Relaxed structures from a DFT study of Pt on Ga's site in GaSb (F-43m)

They can include metastable forms and reference structures, such as a clean host or a free molecule. Learned potentials proposed many of the starting structures, and made any amorphous part.

A periodic cell (Ga26PtSb27, charge +1), relaxed in r2SCAN+rVV10:
54
Lattice="9.157 0 -9.157 0 9.157 -9.157 9.157 9.157 0" pbc="T T T"
Sb 13.741 13.746 -16.786
Sb 16.816 16.913 -16.825
Sb 10.748 10.498 -16.713
Ga 9.16 6.187 -15.268
Ga 9.205 12.157 -15.251
Sb 10.707 7.62 -13.696
Sb 7.646 10.69 -13.695
Sb 13.729 10.742 -13.737
Sb 16.785 13.744 -13.739
Sb 10.684 13.752 -13.724
Sb 13.737 16.771 -13.734
Ga 6.114 6.113 -12.198
Ga 9.165 9.145 -12.185
Ga 12.192 12.233 -12.19
Ga 6.131 12.258 -12.184
Sb 16.718 10.466 -10.764
Sb 10.663 4.48 -10.661
Sb 7.652 7.606 -10.663
Sb 13.689 7.614 -10.704
Sb 4.619 10.689 -10.667
Sb 10.673 10.694 -10.674
Sb 13.735 13.742 -10.682
Sb 7.646 13.797 -10.67
Sb 10.645 16.914 -10.655
Pt 9.159 0.129 -9.155
Ga 9.16 6.047 -9.154
Ga 15.271 6.184 -9.158
Ga 12.184 9.145 -9.164
Ga 15.269 12.147 -9.181
Ga 9.153 12.239 -9.16
Ga 3.04 6.186 -9.145
Ga 6.131 9.144 -9.149
Ga 3.057 12.154 -9.117
Sb 7.656 4.481 -7.647
Sb 4.623 7.616 -7.608
Sb 10.665 7.606 -7.646
Sb 7.637 10.694 -7.638
Sb 13.693 10.685 -7.642
Sb 10.663 13.79 -7.646
Ga 6.081 0.089 -6.075
Ga 3.03 3.104 -6.127
Ga 6.132 6.036 -6.128
Ga 12.205 6.111 -6.11
Ga 9.149 9.146 -6.127
Ga 6.12 12.231 -6.12
Ga 3.148 9.121 -6.013
Sb 4.579 4.561 -4.577
Sb 7.607 7.618 -4.619
Sb 10.673 10.687 -4.62
Ga 5.995 9.112 -3.157
Ga 3.081 0.089 -3.076
Ga 9.127 12.151 -3.052
Ga 3.025 6.037 -3.029
Ga 9.161 6.186 -3.045

A periodic cell (Ga26PtSb27, charge -1, atomic moments summing to 1.2 μB), relaxed in r2SCAN+rVV10:
54
Lattice="9.157 0 -9.157 0 9.157 -9.157 9.157 9.157 0" pbc="T T T"
Ga 12.204 12.165 -18.26
Ga 15.281 15.309 -18.278
Sb 10.709 10.584 -16.753
Sb 13.737 13.74 -16.79
Sb 16.837 16.883 -16.846
Ga 9.211 12.167 -15.263
Ga 15.258 12.217 -15.258
Ga 12.209 15.251 -15.261
Ga 18.279 15.313 -15.281
Ga 12.246 9.16 -15.225
Sb 10.69 7.625 -13.729
Sb 7.633 10.689 -13.728
Sb 13.735 10.691 -13.735
Sb 10.681 13.74 -13.733
Sb 16.791 13.738 -13.737
Sb 13.737 16.777 -13.734
Ga 12.188 6.077 -12.188
Ga 9.16 9.152 -12.207
Ga 6.121 12.231 -12.192
Ga 12.213 12.218 -12.213
Ga 18.269 12.164 -12.197
Ga 9.194 15.306 -12.193
Ga 15.265 15.251 -12.205
Sb 10.673 4.517 -10.669
Sb 7.637 7.622 -10.676
Sb 13.728 7.622 -10.69
Sb 16.764 10.564 -10.711
Sb 4.585 10.689 -10.681
Sb 10.681 10.691 -10.681
Sb 13.734 13.739 -10.679
Sb 7.637 13.782 -10.677
Sb 10.62 16.882 -10.637
Pt 9.164 0.114 -9.151
Ga 9.159 6.07 -9.154
Ga 6.106 9.152 -9.153
Ga 12.21 9.152 -9.16
Ga 9.156 12.231 -9.158
Ga 15.275 12.164 -9.2
Ga 12.185 15.314 -9.188
Sb 7.645 4.517 -7.639
Sb 4.585 7.623 -7.624
Sb 10.678 7.623 -7.635
Sb 7.633 10.69 -7.632
Sb 13.728 10.689 -7.633
Sb 10.675 13.78 -7.637
Ga 6.109 0.01 -6.107
Ga 6.126 6.077 -6.124
Ga 9.153 9.151 -6.103
Ga 12.193 12.232 -6.12
Sb 4.577 4.578 -4.579
Sb 7.623 7.622 -4.584
Sb 10.681 10.689 -4.585
Ga 6.066 9.156 -3.09
Ga 3.049 0.009 -3.048

A periodic cell (Ga26PtSb27, charge -3), relaxed in r2SCAN+rVV10 with forces of up to 0.14 eV/Å left:
54
Lattice="9.157 0 -9.157 0 9.157 -9.157 9.157 9.157 0" pbc="T T T"
Ga 12.188 12.176 -18.237
Ga 15.312 15.319 -18.198
Sb 10.611 10.615 -16.867
Sb 13.734 13.731 -16.795
Sb 16.843 16.918 -16.814
Ga 12.166 9.232 -15.304
Ga 9.238 12.168 -15.283
Ga 12.204 15.228 -15.262
Ga 18.221 15.303 -15.294
Ga 15.236 12.215 -15.224
Ga 15.258 18.262 -15.243
Sb 10.675 7.633 -13.772
Sb 13.739 10.634 -13.729
Sb 7.622 10.704 -13.748
Sb 10.67 13.731 -13.734
Sb 16.812 13.72 -13.716
Sb 13.746 16.734 -13.728
Ga 12.206 6.148 -12.188
Ga 9.158 9.163 -12.228
Ga 15.316 9.238 -12.151
Ga 6.14 12.249 -12.173
Ga 12.243 12.216 -12.235
Ga 18.259 12.164 -12.167
Ga 15.276 15.22 -12.199
Ga 9.268 15.319 -12.154
Ga 12.233 18.26 -12.212
Sb 10.699 4.55 -10.686
Sb 7.635 7.628 -10.677
Sb 13.788 7.638 -10.661
Sb 4.567 10.705 -10.69
Sb 10.689 10.7 -10.686
Sb 13.755 13.722 -10.662
Sb 7.648 13.824 -10.662
Sb 16.881 10.609 -10.585
Sb 10.66 16.914 -10.63
Ga 9.158 6.069 -9.153
Ga 6.086 9.164 -9.152
Ga 12.235 9.169 -9.152
Ga 15.302 12.171 -9.209
Ga 9.163 12.251 -9.151
Ga 12.183 15.303 -9.249
Pt 0.015 9.142 -9.146
Sb 7.63 4.548 -7.609
Sb 4.545 7.633 -7.633
Sb 10.683 7.631 -7.63
Sb 7.63 10.7 -7.621
Sb 13.759 10.702 -7.607
Sb 10.683 13.812 -7.633
Ga 3.037 3.088 -6.118
Ga 6.127 6.146 -6.103
Ga 9.163 9.168 -6.077
Sb 4.587 4.606 -4.568
Sb 10.708 10.699 -4.55
Sb 7.652 7.639 -4.522

A periodic cell (Ga26PtSb27, charge -2, atomic moments summing to 0.6 μB), relaxed in r2SCAN+rVV10:
54
Lattice="9.157 0 -9.157 0 9.157 -9.157 9.157 9.157 0" pbc="T T T"
Ga 12.167 12.195 -18.252
Ga 15.279 15.276 -18.272
Sb 16.867 16.807 -16.869
Sb 10.611 10.635 -16.833
Sb 13.717 13.741 -16.797
Ga 12.164 9.226 -15.291
Ga 9.199 12.201 -15.282
Ga 12.207 15.258 -15.259
Ga 18.268 15.274 -15.281
Ga 15.3 18.286 -15.308
Ga 15.23 12.218 -15.246
Sb 10.676 7.634 -13.762
Sb 7.624 10.693 -13.755
Sb 13.723 10.659 -13.743
Sb 10.672 13.741 -13.745
Sb 16.773 13.749 -13.736
Sb 13.718 16.812 -13.739
Ga 12.198 6.125 -12.201
Ga 9.154 9.16 -12.226
Ga 15.281 9.224 -12.189
Ga 6.094 12.2 -12.199
Ga 12.22 12.216 -12.233
Ga 18.243 12.21 -12.194
Ga 9.192 15.273 -12.191
Ga 15.244 15.27 -12.221
Ga 12.144 18.285 -12.159
Sb 10.676 4.564 -10.689
Sb 7.625 7.635 -10.685
Sb 13.762 7.636 -10.688
Sb 16.822 10.644 -10.651
Sb 4.54 10.689 -10.672
Sb 10.684 10.69 -10.689
Sb 13.729 13.748 -10.691
Sb 7.617 13.751 -10.691
Sb 10.577 16.81 -10.598
Pt 9.134 0.038 -9.163
Ga 9.148 6.089 -9.156
Ga 6.082 9.157 -9.152
Ga 12.223 9.156 -9.164
Ga 9.152 12.225 -9.158
Ga 15.274 12.207 -9.223
Ga 12.177 15.278 -9.2
Sb 7.614 4.565 -7.629
Sb 4.537 7.639 -7.631
Sb 10.675 7.637 -7.634
Sb 7.617 10.693 -7.626
Sb 13.754 10.694 -7.642
Sb 10.684 13.749 -7.624
Ga 6.1 6.127 -6.113
Ga 9.144 9.156 -6.089
Ga 12.204 12.2 -6.105
Sb 4.573 4.585 -4.577
Sb 7.621 7.634 -4.552
Sb 10.664 10.696 -4.556

A periodic cell (Ga26PtSb27, atomic moments summing to 0.6 μB), relaxed in r2SCAN+rVV10:
54
Lattice="9.157 0 -9.157 0 9.157 -9.157 9.157 9.157 0" pbc="T T T"
Ga 12.197 12.192 -18.273
Sb 16.857 16.844 -16.871
Sb 10.698 10.585 -16.758
Sb 13.729 13.758 -16.793
Ga 9.147 6.148 -15.278
Ga 9.2 12.197 -15.264
Ga 15.249 12.229 -15.272
Ga 12.241 9.17 -15.227
Sb 10.689 7.63 -13.729
Sb 7.642 10.694 -13.73
Sb 13.725 10.709 -13.745
Sb 10.684 13.756 -13.738
Sb 16.771 13.753 -13.746
Sb 13.727 16.81 -13.743
Ga 15.209 9.168 -12.264
Ga 6.093 6.125 -12.217
Ga 12.188 6.083 -12.195
Ga 9.16 9.156 -12.207
Ga 12.202 12.228 -12.216
Ga 18.266 12.196 -12.212
Sb 10.663 4.529 -10.675
Sb 7.632 7.629 -10.682
Sb 13.721 7.629 -10.701
Sb 16.759 10.563 -10.725
Sb 4.578 10.69 -10.67
Sb 10.677 10.697 -10.688
Sb 7.622 13.759 -10.694
Sb 13.726 13.751 -10.692
Sb 10.586 16.843 -10.627
Pt 9.156 0.114 -9.158
Ga 9.15 6.084 -9.162
Ga 15.274 6.149 -9.158
Ga 3.024 6.156 -9.164
Ga 6.105 9.155 -9.154
Ga 12.199 9.156 -9.172
Ga 9.146 12.23 -9.167
Ga 15.268 12.19 -9.2
Sb 13.72 10.693 -7.654
Sb 7.64 4.529 -7.647
Sb 4.582 7.63 -7.625
Sb 10.666 7.632 -7.647
Sb 7.622 10.698 -7.638
Sb 10.673 13.755 -7.639
Ga 6.127 0.055 -6.135
Ga 3.042 3.074 -6.116
Ga 6.115 6.082 -6.128
Ga 12.204 6.126 -6.112
Ga 9.14 9.157 -6.118
Sb 4.573 4.577 -4.583
Sb 7.609 7.629 -4.597
Sb 10.658 10.695 -4.598
Ga 6.102 3.067 -3.05
Ga 9.157 6.143 -3.054
Ga 3.017 0.054 -3.034

A periodic cell (Ga26PtSb27, charge -3), relaxed in r2SCAN+rVV10:
54
Lattice="9.157 0 -9.157 0 9.157 -9.157 9.157 9.157 0" pbc="T T T"
Ga 12.194 12.181 -18.253
Ga 15.32 15.311 -18.253
Sb 10.627 10.639 -16.856
Sb 13.757 13.731 -16.829
Sb 16.825 16.872 -16.807
Ga 12.163 9.198 -15.332
Ga 9.228 12.184 -15.293
Ga 12.23 15.217 -15.284
Ga 18.23 15.264 -15.309
Ga 15.246 18.239 -15.251
Sb 10.673 7.617 -13.804
Sb 13.745 10.622 -13.77
Sb 7.624 10.69 -13.772
Sb 10.687 13.734 -13.752
Sb 16.814 13.681 -13.733
Sb 13.725 16.74 -13.72
Ga 12.242 12.184 -12.27
Ga 12.196 6.134 -12.206
Ga 9.162 9.148 -12.249
Ga 15.317 9.256 -12.165
Ga 6.134 12.226 -12.196
Ga 15.287 15.208 -12.234
Ga 9.273 15.312 -12.175
Ga 12.197 18.244 -12.192
Ga 18.236 12.137 -12.146
Sb 10.695 4.547 -10.698
Sb 7.635 7.621 -10.698
Sb 13.78 7.636 -10.69
Sb 4.561 10.694 -10.699
Sb 10.694 10.678 -10.705
Sb 13.78 13.68 -10.71
Sb 7.659 13.801 -10.692
Sb 16.899 10.559 -10.554
Sb 10.648 16.878 -10.609
Ga 12.21 15.251 -9.289
Ga 9.165 6.073 -9.161
Ga 6.086 9.149 -9.169
Ga 12.24 9.154 -9.16
Ga 15.309 12.143 -9.214
Ga 9.17 12.227 -9.171
Pt 0.04 9.11 -9.084
Sb 4.534 7.613 -7.663
Sb 10.691 13.792 -7.659
Sb 7.622 4.556 -7.624
Sb 10.693 7.623 -7.637
Sb 7.644 10.674 -7.647
Sb 13.751 10.691 -7.608
Ga 6.124 6.149 -6.115
Ga 9.175 9.153 -6.083
Ga 6.088 12.194 -6.109
Ga 12.186 12.231 -6.115
Sb 4.585 4.601 -4.582
Sb 7.65 7.643 -4.533
Sb 10.696 10.692 -4.546

A periodic cell (Ga63PtSb64, charge +1), relaxed in r2SCAN+rVV10:
128
Lattice="-12.2093 0 12.2093 0 12.2093 12.2093 -12.2093 12.2093 0" pbc="T T T"
Ga -9.171 6.131 3.041
Ga -3.03 6.051 3.03
Ga -12.21 9.231 3.033
Ga -12.174 15.196 3.041
Ga -3.066 0.057 3.067
Ga -6.079 9.125 3.057
Ga -9.054 12.188 3.156
Sb -4.577 4.566 4.576
Sb -7.629 7.621 4.581
Sb -10.659 10.674 4.61
Sb -13.726 13.737 4.606
Ga -6.105 0.035 6.105
Ga -3.05 3.07 6.121
Ga -6.106 6.095 6.104
Ga -0.001 6.109 6.109
Ga -9.155 9.125 6.131
Ga -3.058 9.127 6.079
Ga -15.257 9.167 6.11
Ga -12.2 12.2 6.121
Ga -6.105 12.185 6.105
Ga -9.151 15.269 6.123
Sb -7.634 4.566 7.633
Sb -4.582 7.621 7.628
Sb -13.727 10.675 7.645
Sb -7.638 10.675 7.637
Sb -16.778 13.733 7.643
Sb -10.683 13.741 7.639
Sb -13.732 16.801 7.643
Sb -10.687 7.599 7.653
Ga -9.145 0.058 9.143
Ga -3.156 12.195 9.056
Ga -6.091 3.07 9.161
Ga -9.18 6.051 9.179
Ga -3.042 6.131 9.168
Ga -12.209 9.137 9.17
Ga -6.132 9.126 9.151
Ga -18.31 9.168 9.164
Ga -15.252 12.205 9.167
Ga -9.162 12.207 9.162
Ga -12.207 15.272 9.165
Ga -6.119 15.267 9.155
Sb -10.706 4.493 10.702
Sb -13.727 7.603 10.692
Sb -7.653 7.601 10.685
Sb -16.774 10.675 10.692
Sb -10.686 10.675 10.686
Sb -4.61 10.677 10.659
Sb -19.815 13.735 10.695
Sb -13.732 13.741 10.687
Sb -7.639 13.741 10.684
Sb -16.776 16.801 10.688
Sb -10.687 16.808 10.688
Sb -13.73 19.882 10.689
Pt -12.213 0.125 12.206
Ga -12.21 6.059 12.21
Ga -6.103 6.108 12.207
Ga -15.249 9.138 12.21
Ga -9.17 9.138 12.209
Ga -21.392 9.234 12.212
Ga -3.027 9.237 12.203
Ga -18.297 12.199 12.219
Ga -12.21 12.207 12.21
Ga -6.124 12.198 12.201
Ga -21.386 15.192 12.242
Ga -3.038 15.193 12.173
Ga -15.254 15.271 12.212
Ga -9.165 15.272 12.207
Ga -12.21 18.346 12.21
Ga -6.109 18.317 12.208
Sb -13.716 4.492 13.716
Sb -16.766 7.6 13.732
Sb -10.692 7.604 13.728
Sb -13.733 10.676 13.734
Sb -7.646 10.674 13.729
Sb -16.78 13.741 13.736
Sb -10.687 13.741 13.733
Sb -4.603 13.734 13.724
Sb -19.847 16.769 13.745
Sb -13.733 16.807 13.732
Sb -7.643 16.802 13.732
Sb -16.775 19.871 13.729
Sb -10.691 19.883 13.73
Sb -13.685 23.02 13.698
Sb -19.809 10.674 13.76
Sb -22.836 13.543 13.802
Ga -12.21 9.138 15.25
Ga -6.109 9.169 15.257
Ga -15.257 12.208 15.257
Ga -9.168 12.205 15.252
Ga -18.298 15.268 15.268
Ga -12.213 15.272 15.255
Ga -6.12 15.277 15.257
Ga -21.364 18.31 15.264
Ga -15.252 18.343 15.253
Sb -13.734 7.601 16.767
Sb -16.782 10.675 16.781
Sb -10.691 10.675 16.774
Sb -13.735 13.74 16.781
Sb -7.641 13.732 16.777
Sb -19.791 13.757 16.838
Sb -22.883 16.773 16.786
Sb -16.78 16.814 16.781
Sb -10.688 16.802 16.777
Sb -19.843 19.845 16.786
Sb -13.729 19.87 16.775
Sb -16.787 22.891 16.788
Ga -9.161 9.17 18.311
Ga -12.219 12.198 18.297
Ga -15.266 15.268 18.299
Ga -9.162 15.277 18.298
Ga -18.314 18.327 18.314
Ga -12.214 18.318 18.31
Sb -13.762 10.677 19.811
Sb -10.695 13.736 19.815
Sb -16.839 13.758 19.79
Sb -13.745 16.775 19.841
Sb -16.786 19.845 19.843
Sb -19.84 22.892 19.842
Sb -19.846 16.815 19.85
Sb -22.898 19.87 19.854
Ga -12.214 9.234 21.388
Ga -12.25 15.199 21.372
Ga -21.375 18.344 21.378
Ga -15.265 18.308 21.366
Sb -13.793 13.56 22.826
Sb -16.783 16.77 22.886
Sb -19.853 19.871 22.901
Sb -22.936 23.02 22.939

A periodic cell (Ga63PtSb64, charge -1), relaxed in r2SCAN+rVV10:
128
Lattice="-12.2093 0 12.2093 0 12.2093 12.2093 -12.2093 12.2093 0" pbc="T T T"
Ga -15.15 12.208 2.947
Sb -13.706 13.746 4.547
Sb -4.574 4.577 4.574
Sb -7.632 7.634 4.577
Sb -10.674 10.688 4.553
Ga -6.106 0.007 6.104
Ga -6.106 6.106 6.103
Ga -15.263 9.171 6.093
Ga -9.166 9.168 6.099
Ga -12.202 12.204 6.084
Ga -15.252 15.247 6.087
Sb -7.636 4.577 7.634
Sb -10.684 7.632 7.629
Sb -4.58 7.633 7.63
Sb -13.733 10.691 7.625
Sb -7.624 10.684 7.626
Sb -16.791 13.735 7.632
Sb -10.681 13.735 7.622
Sb -13.736 16.78 7.619
Ga -15.276 6.131 9.143
Ga -3.068 6.079 9.146
Ga -9.167 6.102 9.167
Ga -18.333 9.174 9.158
Ga -12.212 9.158 9.154
Ga -6.094 9.172 9.168
Ga -15.263 12.206 9.158
Ga -9.15 12.212 9.15
Ga -18.343 15.243 9.17
Ga -12.204 15.26 9.151
Ga -12.214 21.347 9.156
Sb -10.691 4.565 10.688
Sb -13.735 7.637 10.685
Sb -7.628 7.633 10.684
Sb -16.797 10.691 10.687
Sb -10.681 10.687 10.68
Sb -4.544 10.693 10.674
Sb -19.886 13.738 10.714
Sb -13.736 13.739 10.683
Sb -7.62 13.736 10.68
Sb -16.806 16.776 10.684
Sb -10.682 16.79 10.682
Sb -13.756 19.814 10.663
Pt -12.213 0.066 12.207
Ga -12.21 6.1 12.208
Ga -15.267 9.159 12.207
Ga -9.155 9.159 12.211
Ga -18.34 12.204 12.218
Ga -12.21 12.209 12.209
Ga -6.081 12.205 12.199
Ga -15.27 15.258 12.214
Ga -9.15 15.26 12.203
Ga -18.313 18.318 12.215
Ga -12.21 18.322 12.209
Ga -15.237 21.365 12.212
Ga -9.187 21.37 12.198
Ga -21.396 15.272 12.269
Sb -13.589 22.856 13.616
Sb -13.73 4.564 13.729
Sb -16.792 7.633 13.734
Sb -10.685 7.636 13.733
Sb -19.878 10.693 13.741
Sb -13.739 10.687 13.737
Sb -7.625 10.692 13.73
Sb -22.942 13.703 13.72
Sb -16.801 13.735 13.738
Sb -10.683 13.739 13.735
Sb -4.537 13.741 13.702
Sb -19.84 16.808 13.748
Sb -13.738 16.79 13.735
Sb -7.616 16.779 13.733
Sb -16.789 19.846 13.736
Sb -10.667 19.821 13.75
Ga -15.253 6.102 15.249
Ga -18.328 9.172 15.247
Ga -6.08 15.245 15.246
Ga -9.144 6.131 15.275
Ga -12.208 9.158 15.263
Ga -6.091 9.174 15.259
Ga -15.271 12.212 15.267
Ga -9.158 12.206 15.26
Ga -21.387 12.273 15.25
Ga -24.362 15.29 15.256
Ga -18.324 15.268 15.271
Ga -12.216 15.261 15.267
Ga -15.267 18.319 15.265
Ga -9.147 18.294 15.267
Ga -12.211 21.351 15.257
Sb -16.744 22.923 16.744
Sb -13.735 7.631 16.788
Sb -16.797 10.684 16.79
Sb -10.688 10.691 16.792
Sb -19.834 13.735 16.795
Sb -13.74 13.736 16.795
Sb -7.629 13.736 16.785
Sb -22.877 16.817 16.8
Sb -16.79 16.793 16.788
Sb -10.684 16.783 16.797
Sb -13.741 19.841 16.793
Sb -19.828 19.871 16.797
Ga -15.256 9.167 18.316
Ga -9.159 9.172 18.324
Ga -18.317 12.227 18.311
Ga -12.221 12.204 18.332
Ga -9.168 15.249 18.329
Ga -21.356 15.267 18.308
Ga -15.274 15.268 18.319
Ga -24.414 18.319 18.317
Ga -18.315 18.322 18.313
Ga -12.217 18.321 18.309
Sb -16.799 13.735 19.829
Sb -19.839 16.793 19.839
Sb -13.752 16.818 19.826
Sb -22.889 19.84 19.832
Sb -16.802 19.869 19.831
Sb -13.749 10.687 19.862
Sb -10.717 13.748 19.867
Sb -19.888 22.924 19.882
Ga -15.246 12.275 21.373
Ga -18.307 15.269 21.356
Ga -12.269 15.29 21.37
Ga -21.363 18.319 21.362
Ga -9.276 12.209 21.466
Sb -13.692 13.705 22.904
Sb -16.791 16.81 22.879
Sb -19.843 19.847 22.891
Sb -23.049 22.857 23.004
Ga -15.235 15.273 24.356
Ga -18.318 18.32 24.409

A periodic cell (Ga63PtSb64, charge -2, atomic moments summing to 0.6 μB), relaxed in r2SCAN+rVV10:
128
Lattice="-12.2093 0 12.2093 0 12.2093 12.2093 -12.2093 12.2093 0" pbc="T T T"
Sb -10.685 10.687 4.546
Sb -13.726 13.737 4.548
Sb -4.576 4.578 4.577
Sb -7.634 7.636 4.577
Ga -6.106 6.108 6.106
Ga -9.173 9.174 6.095
Ga -12.208 12.205 6.082
Ga -15.251 15.246 6.092
Sb -7.635 4.578 7.635
Sb -10.684 7.629 7.628
Sb -4.576 7.636 7.634
Sb -13.735 10.687 7.627
Sb -7.626 10.685 7.626
Sb -16.792 13.738 7.632
Sb -10.684 13.735 7.622
Sb -13.737 16.788 7.624
Ga -9.173 6.095 9.172
Ga -12.213 9.153 9.154
Ga -6.093 9.175 9.173
Ga -15.264 12.206 9.157
Ga -9.151 12.214 9.153
Ga -18.335 15.244 9.174
Ga -12.205 15.263 9.152
Ga -15.258 18.311 9.164
Sb -10.689 4.551 10.689
Sb -13.734 7.629 10.687
Sb -7.628 7.63 10.683
Sb -16.795 10.688 10.686
Sb -10.682 10.685 10.682
Sb -4.542 10.688 10.686
Sb -19.881 13.736 10.699
Sb -13.737 13.74 10.684
Sb -7.619 13.734 10.685
Sb -16.798 16.786 10.683
Sb -10.684 16.795 10.685
Sb -13.743 19.85 10.679
Pt -12.212 0.051 12.21
Ga -12.211 6.084 12.211
Ga -15.267 9.154 12.207
Ga -9.154 9.154 12.213
Ga -18.343 12.205 12.213
Ga -12.21 12.209 12.21
Ga -6.078 12.205 12.208
Ga -15.269 15.263 12.216
Ga -9.151 15.263 12.204
Ga -18.314 18.314 12.222
Ga -12.21 18.332 12.211
Ga -21.392 15.25 12.273
Ga -15.238 21.376 12.251
Sb -13.637 22.91 13.643
Sb -13.734 4.552 13.733
Sb -16.793 7.63 13.736
Sb -10.686 7.63 13.734
Sb -19.88 10.689 13.736
Sb -13.738 10.685 13.738
Sb -7.626 10.688 13.734
Sb -22.941 13.696 13.704
Sb -16.8 13.734 13.736
Sb -10.683 13.74 13.736
Sb -4.543 13.736 13.724
Sb -19.838 16.799 13.738
Sb -13.736 16.794 13.737
Sb -7.623 16.788 13.737
Sb -16.794 19.84 13.738
Sb -10.679 19.855 13.742
Ga -15.25 6.096 15.248
Ga -18.328 9.175 15.246
Ga -21.392 12.271 15.243
Ga -6.088 15.246 15.248
Ga -24.364 15.255 15.247
Ga -12.251 21.376 15.243
Ga -15.199 24.377 15.201
Ga -12.207 9.155 15.266
Ga -15.268 12.214 15.268
Ga -9.156 12.206 15.263
Ga -18.325 15.265 15.271
Ga -12.216 15.263 15.269
Ga -21.361 18.316 15.269
Ga -15.27 18.318 15.27
Ga -9.164 18.313 15.256
Ga -18.31 21.365 15.267
Sb -13.737 7.63 16.792
Sb -16.795 10.685 16.793
Sb -10.686 10.688 16.794
Sb -19.837 13.73 16.793
Sb -13.735 13.734 16.801
Sb -7.63 13.738 16.789
Sb -22.892 16.801 16.793
Sb -16.788 16.785 16.789
Sb -10.684 16.789 16.796
Sb -19.839 19.847 16.791
Sb -13.738 19.84 16.794
Sb -16.774 22.904 16.773
Ga -15.249 9.174 18.325
Ga -18.316 12.23 18.313
Ga -12.213 12.205 18.342
Ga -9.172 15.247 18.33
Ga -21.359 15.265 18.305
Ga -15.272 15.264 18.326
Ga -24.407 18.315 18.316
Ga -18.314 18.313 18.315
Ga -12.225 18.316 18.312
Ga -21.363 21.365 18.32
Ga -15.267 21.365 18.309
Ga -18.316 24.415 18.315
Sb -16.793 13.727 19.836
Sb -19.84 16.786 19.841
Sb -13.738 16.8 19.836
Sb -22.891 19.839 19.834
Sb -16.791 19.847 19.84
Sb -13.736 10.685 19.876
Sb -10.696 13.738 19.875
Sb -19.86 22.906 19.857
Ga -15.24 12.27 21.388
Ga -18.304 15.264 21.358
Ga -12.27 15.255 21.385
Ga -21.359 18.318 21.36
Ga -15.269 18.316 21.361
Ga -24.381 21.371 21.386
Ga -18.322 21.366 21.362
Ga -21.436 24.378 21.431
Sb -13.692 13.696 22.928
Sb -16.792 16.798 22.892
Sb -19.837 19.841 22.892
Sb -22.999 22.909 22.987
Ga -15.24 15.249 24.358
Ga -18.317 18.315 24.405
Ga -21.393 21.379 24.377

A periodic cell (Ga63PtSb64, atomic moments summing to 0.6 μB), relaxed in r2SCAN+rVV10:
128
Lattice="-12.2093 0 12.2093 0 12.2093 12.2093 -12.2093 12.2093 0" pbc="T T T"
Ga -3.003 0.022 3.009
Ga -3.034 6.07 3.034
Ga -6.096 9.145 3.049
Ga -12.21 9.18 3.041
Sb -4.575 4.57 4.576
Sb -7.629 7.626 4.58
Sb -10.666 10.675 4.584
Sb -13.714 13.736 4.576
Ga -6.104 0.017 6.105
Ga -12.211 6.107 6.104
Ga -6.104 6.1 6.105
Ga 0.001 6.107 6.107
Ga -9.157 9.143 6.118
Ga -3.05 9.144 6.093
Ga -15.256 9.165 6.105
Ga -12.198 12.2 6.105
Ga -6.102 12.205 6.106
Ga -15.256 15.259 6.102
Sb -7.633 4.57 7.634
Sb -10.682 7.613 7.644
Sb -4.579 7.626 7.63
Sb -13.728 10.681 7.636
Sb -7.63 10.678 7.633
Sb -16.783 13.731 7.637
Sb -10.68 13.737 7.632
Sb -13.734 16.787 7.629
Ga -9.203 0.022 9.2
Ga -9.173 6.07 9.176
Ga -3.052 6.102 9.157
Ga -12.207 9.146 9.164
Ga -6.111 9.146 9.161
Ga -18.315 9.166 9.164
Ga -15.256 12.203 9.163
Ga -9.155 12.208 9.158
Ga -18.319 15.258 9.164
Ga -12.206 15.263 9.157
Sb -10.699 4.525 10.699
Sb -13.73 7.62 10.688
Sb -7.641 7.616 10.684
Sb -16.782 10.682 10.691
Sb -10.682 10.68 10.685
Sb -4.576 10.681 10.67
Sb -19.846 13.733 10.704
Sb -13.733 13.738 10.685
Sb -7.628 13.736 10.683
Sb -16.79 16.787 10.685
Sb -10.68 16.792 10.684
Sb -13.739 19.841 10.68
Pt -12.213 0.112 12.205
Ga -18.315 6.107 12.208
Ga -12.207 6.082 12.211
Ga -6.101 6.109 12.21
Ga -15.255 9.147 12.21
Ga -9.16 9.148 12.211
Ga -21.39 9.188 12.207
Ga -3.022 9.194 12.209
Ga -18.315 12.2 12.22
Ga -12.209 12.207 12.21
Ga -6.101 12.201 12.202
Ga -15.261 15.262 12.212
Ga -9.155 15.261 12.208
Ga -12.207 18.323 12.211
Ga -21.386 15.229 12.255
Sb -13.717 4.525 13.721
Sb -16.775 7.614 13.735
Sb -10.685 7.622 13.733
Sb -19.84 10.678 13.75
Sb -13.734 10.68 13.736
Sb -7.632 10.682 13.731
Sb -16.787 13.737 13.738
Sb -10.683 13.737 13.735
Sb -4.568 13.733 13.716
Sb -19.842 16.789 13.744
Sb -13.735 16.792 13.737
Sb -7.626 16.786 13.734
Sb -10.678 19.843 13.742
Sb -16.779 19.857 13.734
Sb -13.629 22.937 13.658
Sb -22.871 13.617 13.769
Ga -12.208 9.148 15.257
Ga -6.099 9.169 15.258
Ga -21.313 12.222 15.319
Ga -15.261 12.208 15.263
Ga -9.161 12.203 15.257
Ga -24.37 15.237 15.252
Ga -18.309 15.268 15.268
Ga -12.21 15.262 15.263
Ga -6.099 15.257 15.255
Ga -21.356 18.325 15.27
Ga -15.258 18.326 15.261
Ga -9.156 18.311 15.261
Sb -13.734 7.614 16.775
Sb -16.787 10.678 16.787
Sb -10.686 10.681 16.785
Sb -19.807 13.747 16.821
Sb -13.736 13.736 16.788
Sb -7.634 13.731 16.782
Sb -22.879 16.793 16.791
Sb -16.784 16.799 16.787
Sb -10.683 16.788 16.79
Sb -13.733 19.848 16.788
Sb -19.831 19.855 16.794
Sb -16.765 22.9 16.77
Ga -9.159 9.167 18.317
Ga -12.216 12.2 18.315
Ga -21.358 15.268 18.321
Ga -15.264 15.267 18.312
Ga -9.162 15.259 18.316
Ga -18.311 18.322 18.316
Sb -13.749 10.677 19.836
Sb -16.815 13.746 19.811
Sb -10.701 13.736 19.844
Sb -19.838 16.8 19.846
Sb -13.741 16.793 19.838
Sb -22.892 19.85 19.844
Sb -16.788 19.851 19.841
Sb -19.858 22.899 19.862
Ga -15.307 12.226 21.315
Ga -12.209 9.185 21.383
Ga -12.256 15.239 21.374
Ga -18.314 15.266 21.364
Ga -21.365 18.326 21.371
Ga -15.266 18.318 21.363
Sb -13.754 13.636 22.86
Sb -16.786 16.79 22.888
Sb -19.843 19.853 22.897
Sb -22.984 22.937 22.982
Ga -15.243 15.233 24.372
